At the HSE06 level, a neutral In vacancy (site 1 of 7) in In7N2P2Sb3 in R3m (42-atom cell) shows a density of electronic states g(E) within roughly 0.4 eV on either side of the Fermi level of 0.152 states/eV per atom.
At the r2SCAN level, La2Lu4IrTe2 in Amm2, no. 38 shows a density of electronic states g(E) within roughly 0.4 eV on either side of the Fermi level of 0.790 states/eV per atom and a max. Γ phonon freq. (computed cell) of 146.2 1/cm.
According to r2SCAN, Ni4AuAl3 in P4/mmm, no. 123 has a density of electronic states g(E) within roughly 0.4 eV on either side of the Fermi level of 0.467 states/eV per atom.
At the r2SCAN level, Hf4PtCu in P2/m, no. 10 shows a density of electronic states g(E) within roughly 0.4 eV on either side of the Fermi level of 0.614 states/eV per atom.
In the lab, Fe3Ga (Fm-3m) shows an ordered moment of 1.7 μB (for Fe). At the WC level, D019 Fe3Ga in P6_3/mmc, no. 194 shows a density of electronic states g(E) within roughly 0.4 eV on either side of the Fermi level of 0.816 states/eV per atom, a DOS spin polarization near E_F of -15.70 % and a largest single-site spin moment (m_max) of 2.258 Bohr magnetons.
According to r²SCAN+SOC, a neutral N-on-C antisite in Ti3HfCN3 in Pm-3m (32-atom cell) has a density of electronic states g(E) within roughly 0.4 eV on either side of the Fermi level of 0.383 states/eV per atom.
According to PBEsol, a neutral Pd-on-Zn antisite in NbPd5Zn in P4/mmm (28-atom cell) has a density of electronic states g(E) within roughly 0.4 eV on either side of the Fermi level of 0.517 states/eV per atom.
At the r2SCAN level, a Mn dopant on an Al site (MnAl) (site 1 of 3) in MoAl5 in P6_322, no. 182 (1 in 30) shows a density of electronic states g(E) within roughly 0.4 eV on either side of the Fermi level of 0.244 states/eV per atom, a DOS spin polarization near E_F of 13.71 %, a net spin magnetisation per cell of 4.615 Bohr magnetons and a largest single-site spin moment (m_max) of 3.794 Bohr magnetons.
According to PBEsol, SnGe7 in C2/m, no. 12 has a density of electronic states g(E) within roughly 0.4 eV on either side of the Fermi level of 0.062 states/eV per atom.
According to r2SCAN, a neutral Rh-on-Au antisite (next to 6 Rh and 8 Zn) in Rh2Au3Zn4 in P-3m1 (36-atom cell) has a density of electronic states g(E) within roughly 0.4 eV on either side of the Fermi level of 0.262 states/eV per atom.
At the LDA level, In7N6As in P1, no. 1 shows a density of electronic states g(E) within roughly 0.4 eV on either side of the Fermi level of 0.062 states/eV per atom.
At the HSE06 level, hexagonal WN in P-6m2, no. 187 shows a density of electronic states g(E) within roughly 0.4 eV on either side of the Fermi level of 0.424 states/eV per atom.
According to OFR2, Al substituting for V in 1T-VS2 in P-3m1 (1 in 9) has a density of electronic states g(E) within roughly 0.4 eV on either side of the Fermi level of 0.513 states/eV per atom, a DOS spin polarization near E_F of 48.57 %, a net spin magnetisation per cell of 6.78 Bohr magnetons and a largest single-site spin moment (m_max) of 1.008 Bohr magnetons.
At the PBEsol level, Sc substituting for Ti in TiV5 in C2/m (1 in 4) shows a density of electronic states g(E) within roughly 0.4 eV on either side of the Fermi level of 1.555 states/eV per atom.
According to HSE06, Zr3Rh2AuAl3 in P-62m has a density of electronic states g(E) within roughly 0.4 eV on either side of the Fermi level of 0.265 states/eV per atom.
According to HSEsol, In substituting for Pd (11-fold site) in Ca2Pd6Ga in C2/m (1 in 24) has a density of electronic states g(E) within roughly 0.4 eV on either side of the Fermi level of 0.250 states/eV per atom.
According to r2SCAN, a Cr dopant on a Ru site (CrRu) in L12 NbRu3 (1 in 24) has a density of electronic states g(E) within roughly 0.4 eV on either side of the Fermi level of 1.028 states/eV per atom, a DOS spin polarization near E_F of 0.35 % and a largest single-site spin moment (m_max) of 2.759 Bohr magnetons.
According to TASK, a Zr dopant on a Hf site (ZrHf) in Ti2HfCN2 in P-3m1, no. 164 (25% Zr) has a density of electronic states g(E) within roughly 0.4 eV on either side of the Fermi level of 0.312 states/eV per atom.
According to OFR2, Mg3HfZr12 in P4/mmm has a density of electronic states g(E) within roughly 0.4 eV on either side of the Fermi level of 1.129 states/eV per atom.
At the HSE03 level, a neutral Rh-on-Au antisite defect (RhAu) (5-fold site) in La2RhAu3Zn4 in P-4m2, no. 115 (30-atom cell) shows a density of electronic states g(E) within roughly 0.4 eV on either side of the Fermi level of 0.500 states/eV per atom.
According to HISS+SOC, a Sn dopant on a Ta site (SnTa) in TaSi2 in P3_112, no. 151 (1 in 9) has a density of electronic states g(E) within roughly 0.4 eV on either side of the Fermi level of 0.243 states/eV per atom.
At the r²SCAN+rVV10 level, NbIr in P4/mmm, no. 123 shows a density of electronic states g(E) within roughly 0.4 eV on either side of the Fermi level of 0.801 states/eV per atom.
At the r2SCAN level, Si substituting for Al in Ni4Al in C2/m (1 in 6) shows a density of electronic states g(E) within roughly 0.4 eV on either side of the Fermi level of 1.248 states/eV per atom.
At the HSE06 level, a Hg dopant on an Al site (HgAl) (next to 4 As) in Ga2Al4N3As3 in P3m1, no. 156 (1 in 12) shows a density of electronic states g(E) within roughly 0.4 eV on either side of the Fermi level of 0.091 states/eV per atom.
According to PBEsol, SrPdSb in P6_3/mmc, no. 194 has a density of electronic states g(E) within roughly 0.4 eV on either side of the Fermi level of 0.695 states/eV per atom, a Hill shear modulus of 25.30 GPa, a modulus of elasticity (Hill average) of 66.67 GPa, a c11 of 127.5 GPa, a c12 of 81.86 GPa and a c13 of 31.62 GPa.
At the optB88-vdW level, a neutral In interstitial in CuIn2Bi2 in C2/c (30-atom cell) shows a density of electronic states g(E) within roughly 0.4 eV on either side of the Fermi level of 0.411 states/eV per atom.
According to r2SCAN, a neutral vacant Ge site (VGe) in SrCoRuGe2 in I-4m2, no. 119 (25-atom cell) has a density of electronic states g(E) within roughly 0.4 eV on either side of the Fermi level of 0.543 states/eV per atom.
At the r2SCAN level, ZrAuAl2 in P4/mmm, no. 123 shows a density of electronic states g(E) within roughly 0.4 eV on either side of the Fermi level of 0.378 states/eV per atom.
According to vdW-DF2, Pt2Al3 in P-3m1, no. 164 has a density of electronic states g(E) within roughly 0.4 eV on either side of the Fermi level of 0.190 states/eV per atom.
According to r2SCAN, Hf2Ti2CN3 in R3m, no. 160 has a density of electronic states g(E) within roughly 0.4 eV on either side of the Fermi level of 0.319 states/eV per atom.
According to r2SCAN, a Ta dopant on a Nb site (TaNb) (site 2 of 3) in Nb5Ir7 in Pmm2, no. 25 (20% Ta) has a density of electronic states g(E) within roughly 0.4 eV on either side of the Fermi level of 0.750 states/eV per atom.
According to vdW-DF-C09, a Ta dopant on a Hf site (TaHf) (site 1 of 2) in Hf2InTe4 in P2/m, no. 10 (1 in 8) has a density of electronic states g(E) within roughly 0.4 eV on either side of the Fermi level of 0.404 states/eV per atom.